Compound  Space group  Theory  Remark  Result  lab value
Zn11Ni9Al2O22(OH)2  C2/m  r2SCAN+U  -  maximum on-site magnetic moment 1.68 Bohr magnetons; magnetization 0.00 T; magnetic energy difference ΔE = E_other − EFM (lowest-energy other order) -7 meV per magnetic atom  -
KBa2IrO6  P21/c  r2SCAN  -  maximum on-site magnetic moment 0.75 Bohr magnetons; magnetization 0.00 T; magnetic energy difference ΔE = E_other − EFM (lowest-energy other order) -7 meV per magnetic atom  -
BaNi2(AsO4)2  R-3  r2SCAN+U+rVV10  -  maximum on-site magnetic moment 1.71 Bohr magnetons; magnetization 0.00 T; magnetic energy difference ΔE = E_other − EFM (lowest-energy other order) -4 meV per magnetic atom  ordered moment = 2 μB (for Ni, 4.2 K, neutron diffraction)
Ba2Sc8Mg6Zr8PdC11  R-3m  r2SCAN  the magnetic order is undecided  maximum on-site magnetic moment 0.05 Bohr magnetons; magnetization 0.02 T; absolute spin polarisation at the Fermi level 20 %  -
orthorhombic TbCrO3  -  r2SCAN+U  4f moments left out  maximum on-site magnetic moment 2.37 Bohr magnetons; magnetization 0.00 T; magnetic energy difference ΔE = E_other − EFM (lowest-energy other order) -28 meV per magnetic atom  ordered moment = 8.6 μB (for Tb, 1.5 K)
Ba8Pd8O23  P-1  r2SCAN+U  -  maximum on-site magnetic moment 0.19 Bohr magnetons; magnetization 0.00 T  -
GdGaTiO5  Pbam  r2SCAN+U  the magnetic order is undecided  maximum on-site magnetic moment 6.89 Bohr magnetons; magnetization 0.00 T; magnetic energy difference ΔE = E_other − EFM (lowest-energy other order) -1 meV per magnetic atom  -
Co2GaAl  Fm-3m  r2SCAN  -  maximum on-site magnetic moment 0.71 Bohr magnetons; magnetization 0.00 T; absolute spin polarisation at the Fermi level 0.00 %; magnetic energy difference ΔE = E_other − EFM (lowest-energy other order) -33 meV per magnetic atom  -